{"formula": "NbVC", "sg": "P3m1", "case": "+4.5% biaxial strain in the (11-20) plane", "xc": "PBEsol", "strain component in the direction normal to (11-20) [%]": -2.303}
{"formula": "L12 TiPt3", "sg": "Pm-3m", "xc": "r2SCAN", "νH": 0.302, "longitudinal sound velocity vl (polycrystalline) [km s⁻¹]": 4.903, "transverse sound velocity vt of the polycrystalline aggregate [km s⁻¹]": 2.613, "Debye characteristic temperature from elastic data [K]": 351.5}
{"formula": "Ni6Si2Ge", "sg": "#174", "xc": "MS2", "density of states within about 0.2 eV of the Fermi energy [states/eV per atom]": 0.311}
{"formula": "BaO2", "sg": "#225", "xc": "PBEsol", "density of states within about 0.2 eV of the Fermi energy [states/eV per atom]": 2.951, "avg. Fermi velocity vF [10⁵ m/s]": 1.197, "ΔE relative to I4/mmm [meV/atom]": 888.3}
{"formula": "wurtzite AlN", "case": "(0001) in-plane biaxial strain of -1%", "xc": "LDA", "min. optical phonon freq. at Γ (imag. as negative) [1/cm]": 234.1}
{"formula": "Ge2VSbTe5", "sg": "P3m1", "xc": "r2SCAN", "density of states within about 0.2 eV of the Fermi energy [states/eV per atom]": 0.391, "DOS spin polarization near EF [%]": 83.84, "maximum atom-resolved spin moment [μ_B]": 2.216}
{"formula": "zinc-blende AlP", "sg": "#216", "case": "(110) in-plane biaxial strain of +0.5%", "xc": "PBEsol", "strain energy [meV/atom]": 0.527, "average in-plane stress (tensile positive) [GPa]": 0.868}
{"formula": "Hf5NbN6", "sg": "C2/m", "case": "+0.75% biaxial strain in the (001) plane", "xc": "PBE", "mean atomic volume [Å3/atom]": 11.6}
{"formula": "TaSnS2Se2", "sg": "#187", "xc": "WC", "density of states within about 0.2 eV of the Fermi energy [states/eV per atom]": 0.422}
{"formula": "FeVS2Te2", "case": "two-dimensional structure", "xc": "PBE", "density of states within about 0.2 eV of the Fermi energy [states/eV per atom]": 0.421, "DOS spin polarization near EF [%]": -7.53, "maximum atom-resolved spin moment [μ_B]": 0.412}
{"formula": "Si5C4Ge", "sg": "#8", "case": "(001) in-plane biaxial strain of +2.4%", "xc": "PBEsol", "density of states within about 0.2 eV of the Fermi energy [states/eV per atom]": 0.092, "average in-plane stress (tensile positive) [GPa]": 7.670}
{"formula": "Pd2CoNiGe2", "sg": "P-6m2", "xc": "PET-OMat-S (machine-learned potential)", "C44 [GPa]": 49.95}
{"formula": "GeSc2Te4", "sg": "#66", "xc": "PBEsol", "remark": "doubtful: it includes the strain energy of another functional's geometry", "energy relative to the I-4m2 ordering [meV/atom]": 13.14}
{"formula": "CaMg2As2", "sg": "#164", "xc": "HSE06@PBE", "computed band gap [eV]": 1.93}
{"formula": "BAs", "sg": "#194", "xc": "rev-vdW-DF2", "computed band gap [eV]": 0.00, "expt.": "BAs (F-43m): band gap 1.8 eV (approximate value)"}
{"formula": "LiMn2HgF7", "sg": "#74", "xc": "PBE+U", "maximum atom-resolved spin moment [μ_B]": 4.660}
{"formula": "In5PAs4", "sg": "#160", "case": "shear strain of +3.38% between the [11-20] and [1-100] directions", "xc": "PET-OMAD-S (machine-learned potential)", "strain energy [meV/atom]": 2.927, "τ [GPa]": 0.987}
{"formula": "Sr2TiZrO6", "sg": "#123", "xc": "rigid-ion Morse (force field)", "mean atomic volume [Å3/atom]": 13.3}
{"formula": "TaWCo3Cu", "sg": "#160", "xc": "LDA", "formation enthalpy [eV atom⁻¹]": -0.06}
{"formula": "zinc-blende GaP", "xc": "PBEsol", "average ε∞": 10.62, "static refractive index n(0) averaged over directions": 3.259, "ne − no": 0.000, "expt.": "electronic permittivity 9.08, refractive index 3.2 (optical region)"}
{"formula": "Hf3ZrS8", "sg": "#121", "xc": "LDA", "remark": "doubtful: it includes the strain energy of another functional's geometry", "formation enthalpy [eV atom⁻¹]": -1.49}
{"formula": "Ti3AlN", "sg": "Pm-3m", "xc": "LDA", "remark": "without LO-TO splitting", "maximum zone-center phonon frequency (no LO-TO splitting) [1/cm]": 683}
{"formula": "TiSnS4", "sg": "#187", "xc": "HSE03", "computed smallest valence-to-conduction band gap at the same k-point [eV]": 1.191}
{"formula": "Mg2Zn3O5", "sg": "#8", "case": "(001) in-plane biaxial strain of -2.4%", "xc": "r2SCAN", "remark": "doubtful", "hole eff. mass (directional harmonic avg.) [m₀]": 0.850}
{"formula": "Pb3HfSn2O9", "sg": "#65", "case": "lattice parameters set to Pb3HfTi2O9 values", "xc": "r2SCAN", "mean distance to the closest neighbouring atom [angstrom]": 2.154, "mean distance between the tin site and the 6 closest atoms [angstrom]": 1.999}
{"formula": "KRuO4", "sg": "#88", "case": "(110) in-plane biaxial strain of +3%", "xc": "PBE", "maximum atom-resolved spin moment [μ_B]": 0.467, "expt.": "KRuO4 (I41/a): ordered moment 0.57 μB (for Ru, estimated from a single weak magnetic reflection, at 3.5 K, by neutron diffraction, on a powder)"}
{"formula": "willemite-II Si3N4", "sg": "#220", "case": "-1.5% biaxial (001) strain at constant perpendicular cell length", "xc": "PBE0", "computed band gap [eV]": 6.30, "expt.": "unstrained Si3N4 (amorphous): band gap 5.0 eV (298 K)"}
{"formula": "Fe4Ni", "sg": "#69", "case": "(001) in-plane biaxial strain of -2%", "xc": "PBEsol", "mean atomic volume [Å3/atom]": 10.6}
{"formula": "ZrS2", "sg": "#164", "xc": "vdW-DF-C09", "computed smallest valence-to-conduction band gap at the same k-point [eV]": 1.335}
{"formula": "YF3", "sg": "#164", "case": "at p = 12 GPa", "xc": "PBE+SOC", "computed smallest valence-to-conduction band gap at the same k-point [eV]": 7.760}
{"formula": "ZrVSi2", "sg": "#71", "xc": "r2SCAN", "remark": "doubtful: it includes the strain energy of another functional's geometry", "formation enthalpy [eV atom⁻¹]": -0.34}
{"formula": "wurtzite SiC", "case": "(0001) in-plane biaxial strain of -0.5%", "xc": "PBE0@PBE", "computed band gap [eV]": 3.80, "expt.": "unstrained SiC (2H, P63mc): band gap 3.2 eV"}